Computed values

* BeCdZn2S4 (space group Cm), N substituting for S (site 2 of 8), 3.12% N: HSE06 theoretical widest gap near the Fermi level 3.015 eV, theoretical gap between filled and empty levels 0.000 eV
* indium gallium aluminum arsenide In₃Ga₂Al₂As₇ (space group P1), v_In× (site 1 of 3), 28-atom supercell: HSE06 theoretical widest gap near the Fermi level 0.924 eV, theoretical gap between filled and empty levels 0.000 eV
* cadmium mercury zinc telluride CdHg₃Zn₃Te₇ (space group R3m): r2SCAN-L theoretical widest gap near the Fermi level 0.242 eV, theoretical gap between filled and empty levels 0.242 eV
* thallium zirconium telluride Tl₄ZrTe₄ (space group C2/m), v_Tl× (5-fold site), 27-atom supercell: HSE06 theoretical widest gap near the Fermi level 0.894 eV, theoretical gap between filled and empty levels 0.000 eV
* Sc₂C₃N₆ (space group R-3c): LDA theoretical widest gap near the Fermi level 3.224 eV, theoretical gap between filled and empty levels 3.224 eV
* Cd₂HgSTe₂ (space group I-4m2), Hg_S×, 30-atom supercell: HISS theoretical widest gap near the Fermi level 0.720 eV, theoretical gap between filled and empty levels 0.355 eV, net spin moment of the cell 2 μB, largest spin moment on one atom 0.198 μB
* In₃Ga₃SSe₅, Ge_Ga (next to 1 In, 2 S and 1 Se) in a sheet, 1 of 9 replaced: HSE06 theoretical widest gap near the Fermi level 1.283 eV, theoretical gap between filled and empty levels 0.000 eV
* cadmium mercury zinc sulfide Cd₂HgZn₃S₆ (space group P3m1), Cu_Zn (site 1 of 3), 1 of 12 replaced: SOGGA (remark: doubtful: the moment doesn't fit the electron count, so bands are partly filled on this k-mesh) theoretical widest gap near the Fermi level 0.706 eV, theoretical gap between filled and empty levels 0.000 eV
* rubidium palladium hydride Rb₂PdH₆ (space group Fm-3m): DSH theoretical widest gap near the Fermi level 6.215 eV, theoretical gap between filled and empty levels 6.215 eV
* ordered Al₂Ge₀.₅Si₀.₅O₅ (space group Amm2), v_O× (site 5 of 6), 48-atom supercell: GW (G0W0@r2SCAN) theoretical widest gap near the Fermi level 6.651 eV, theoretical gap between filled and empty levels 6.651 eV
* cadmium germanium phosphide chalcopyrite, Hf_Cd, 1 of 16 replaced: LDA (remark: doubtful: the moment doesn't fit the electron count, so bands are partly filled on this k-mesh) theoretical widest gap near the Fermi level 0.634 eV, theoretical gap between filled and empty levels 0.000 eV [measured: undoped CdGeP2 (I-42d): band gap 1.72 eV]
* LiNbO3-type zinc metatitanate (space group R3c): AK13 theoretical widest gap near the Fermi level 3.063 eV, theoretical gap between filled and empty levels 3.063 eV [measured: ZnTiO3 (R-3): band gap 3.1 eV]
* wurtzstannite copper zinc silicon selenide, Sb_Si, 1 of 4 replaced: HSE06 theoretical widest gap near the Fermi level 0.610 eV, theoretical gap between filled and empty levels 0.380 eV, net spin moment of the cell 1 μB, largest spin moment on one atom 0.137 μB [measured: undoped Cu2ZnSiSe4 (wurtz-stannite, Pmn21): band gap 2.2 eV (300 K, indirect)]
* CaAl₂S₂Se₂ (space group Cccm): CAM-B3LYP theoretical widest gap near the Fermi level 7.113 eV, theoretical gap between filled and empty levels 7.113 eV
* ordered PbZr₀.₅Ti₀.₅O₃ (space group Cm), Sb_Zr, 1 of 4 replaced: GAM theoretical widest gap near the Fermi level 2.053 eV, theoretical gap between filled and empty levels 0.000 eV
* magnesium tetraboride (space group Pnma): HSE12s theoretical widest gap near the Fermi level 0.608 eV, theoretical gap between filled and empty levels 0.608 eV
* 21R-silicon carbide, Na_Si (site 6 of 7), 3.57% Na substitution: HSE06 (remark: doubtful) theoretical widest gap near the Fermi level 1.118 eV [measured: undoped SiC (21R, R3m): band gap 2.86 eV (exciton energy gap, at 4.2 or 6 K)]
* magnesium nitride (space group Ia-3), In_Mg, 1 of 24 replaced: PBEsol+D3 theoretical widest gap near the Fermi level 1.260 eV, theoretical gap between filled and empty levels 0.000 eV [measured: undoped Mg3N2 (anti-bixbyite, Ia-3): band gap 2.8 eV]
* bismuth thallium fluoride BiTlF₆ (space group R-3), Sb_Bi, 1 of 4 replaced: HSE06 theoretical widest gap near the Fermi level 2.692 eV, theoretical gap between filled and empty levels 2.692 eV
* KIBr₂ (space group R-3m), Cl_Br, 1 of 14 replaced: r2SCAN theoretical widest gap near the Fermi level 2.066 eV, theoretical gap between filled and empty levels 2.066 eV
* magnesium metasilicate post-perovskite (space group Cmcm), Zr_Mg, 1 of 12 replaced: r2SCAN theoretical widest gap near the Fermi level 4.966 eV, theoretical gap between filled and empty levels 0.862 eV [measured: undoped MgSiO3 (enstatite, Pbca): band gap 8.8 eV (300 K, normal-incidence specular reflectance)]
* Ge₃Bi₁₀Se₂Te₂₁ (space group P3), short dopant–dopant distance: HSE06 theoretical widest gap near the Fermi level 0.606 eV, theoretical gap between filled and empty levels 0.606 eV
* wurtzite aluminum nitride, Li_Al, 1 of 36 replaced: r2SCAN+D3(BJ) theoretical widest gap near the Fermi level 4.221 eV, theoretical gap between filled and empty levels 0.000 eV [measured: undoped AlN (P63mc): band gap 6.28 eV]
* uranium cadmium oxide UCdO₄ (space group Cmmm), U_Cd×, 24-atom supercell: DD-PBE0 (remark: doubtful) theoretical widest gap near the Fermi level 1.030 eV